Calculations on a 2D slab of ordered WSe₁.₅Te₀.₅ in Pmc2₁, no. 26 (2 monolayers) with HSE06@PBE yield a theoretical smallest direct gap of 1.500 eV. With HSE06@PBE, we obtain for the (110) surface of rock-salt NaCl in Fm-3m, no. 225 (12.1 Å slab) a theoretical smallest direct gap of 5.592 eV. When bulk NaCl (NaCl structure, Fm-3m) is measured, the band gap is 8.5 eV (approximate value). With HSE06 hybrid DFT, we obtain for the (11-20) surface of Pb3Sn2SSe4 in R3m (8.5 Å film) a theoretical smallest direct gap of 1.566 eV. With PBEsol+U, we obtain for the (10-11) surface of TiO₂ in P6₂22, no. 180 (7.8 Å slab) a theoretical smallest direct gap of 3.685 eV. In experiments on bulk TiO2 (anatase, I41/amd), the smallest direct gap is 3.5 eV. With HSE06@PBE, we obtain for the (010) surface of Sn2Ge4Se3Te3 in Cm (6.3 Å film) a theoretical smallest direct gap of 1.175 eV. Calculations on SnSSe in P3m1, no. 156 with DFT-LDA yield a theoretical smallest direct gap of 0.736 eV. With HSE06@PBE, we obtain for the (010) surface of SnGeSi4 in Imm2 (6.0 Å film, hydrogen-capped) a theoretical smallest direct gap of 1.587 eV. Calculations on wurtzite ZnO in P63mc with HSE06@PBE yield a theoretical smallest direct gap of 2.563 eV. Experimentally, it has a band gap of 3.3 eV (hexagonal). Calculations on the (001) surface of orthorhombic Ag₂SO₄ in Fddd, no. 70 (15.3 Å slab) with HSE06@PBE yield a theoretical smallest direct gap of 2.923 eV. Calculations on the (110) surface of galena (PbS) (4.2 Å slab) with HSE06@PBE yield a theoretical smallest direct gap of 2.598 eV. As measured, bulk PbS (rocksalt, Fm-3m) has a smallest direct gap of 0.41 eV (300 K). Calculations on the (101) surface of tetragonal GeO₂ (4.8 Å slab) with HSE06@PBE yield a theoretical smallest direct gap of 5.356 eV. As measured, bulk GeO2 (rutile, P42/mnm) has a band gap of 4.68 eV (10 K, optical absorption). Calculations on the (11-20) surface of RbAsF₆ in R-3, no. 148 (7.8 Å slab) with HSE03 yield a theoretical smallest direct gap of 7.249 eV.